Task: estimate the r2SCAN meta-GGA result for NiRhSi [P-62m].
Answer: calculated band gap 0.00 eV

Q: What does HSE06 hybrid DFT give for CsPbBr3 [P4/mbm]?
A: The calculated band gap is 2.38 eV.

Q: What does r2SCAN meta-GGA give for RbInMo2O8 [P-3m1]?
A: The calculated band gap is 4.63 eV.

Task: estimate the r2SCAN meta-GGA result for KPaO3 [Pm-3m].
Answer: calculated band gap 3.43 eV

Q: What does HSE06 hybrid DFT give for TlBi(AsO$_4$)$_2$ [I$\bar{4}$m2]?
A: The calculated band gap is 2.36 eV.

Task: estimate the HSE06 hybrid DFT result for Cs2CaMgCl6 [P-3m1].
Answer: calculated band gap 6.65 eV

Q: What does r2SCAN meta-GGA give for LaTbNi$_2$Si$_4$ [Amm2] (remark: 4f levels left out)?
A: The calculated band gap is 0.00 eV.

Q: What does DD-r²SCANH with spin-orbit coupling give for Cs2PtF6 [Fm-3m]?
A: The calculated band gap is 8.15 eV.

Task: estimate the DD-r²SCANH with spin-orbit coupling result for orthorhombic BaCO$_3$ [Pnma].
Answer: calculated band gap 8.55 eV

Task: estimate the r2SCAN meta-GGA result for Zr$_3$N$_4$ [P2$_1$/m].
Answer: calculated band gap 1.51 eV
As measured, Zr3N4 (phase not stated) has a band gap of 2.2 eV (approximate value).

Q: What does r2SCAN meta-GGA give for Hg$_4$SF$_6$ [Fd$\bar{3}$m]?
A: The calculated band gap is 1.08 eV.

Task: estimate the GW (G₀W₀@r²SCAN) result for NaVF$_6$ [R$\bar{3}$].
Answer: calculated band gap 7.08 eV

Task: estimate the HSE06+D3 result for HfS$_2$Cl$_2$ [P$\bar{1}$].
Answer: calculated band gap 2.64 eV

Q: What does HSE06 hybrid DFT give for zavaritskite (BiOF) [P4/nmm]?
A: The calculated band gap is 4.55 eV.
Experimentally, it has a band gap of 3.4 eV.

Q: What does r2SCAN meta-GGA give for Ga2AlP3 [Cmc21]?
A: The calculated band gap is 1.89 eV.

Q: What does HSE06 hybrid DFT give for zinc blende ZnTe?
A: The calculated band gap is 2.30 eV.
When it is measured, the band gap is 2.2 eV (sphalerite).

Q: What does r²SCAN+rVV10 give for BaInGeH [R3m]?
A: The calculated band gap is 0.00 eV.

Q: What does r²SCAN+rVV10 give for K$_2$Ti$_2$As$_2$H [I4/mmm]?
A: The calculated band gap is 0.00 eV.

Task: estimate the HSE06 hybrid DFT result for LiSi$_2$N$_3$ [Cmc2$_1$].
Answer: calculated band gap 6.50 eV
Experimentally, it has an optical gap of 6.4 eV (the energy of exciton creation, at an unstated temperature, by diffuse reflectance).

Q: What does r²SCAN+rVV10 give for delafossite YCuO2 [R-3m]?
A: The calculated band gap is 2.88 eV.
When YCuO2 (phase not stated) is measured, the optical gap is 3.5 eV.

Task: estimate the r2SCAN meta-GGA result for LiMgF$_3$ [R$\bar{3}$].
Answer: calculated band gap 8.63 eV

Q: What does r2SCAN meta-GGA give for BaPtCd [P4/nmm]?
A: The calculated band gap is 0.00 eV.

Q: What does r2SCAN meta-GGA give for EuNiSb [P6$_3$/mmc]?
A: The calculated band gap is 0.00 eV.

Task: estimate the HSE06 hybrid DFT result for Li$_5$SiN$_3$ [C2/m].
Answer: calculated band gap 3.61 eV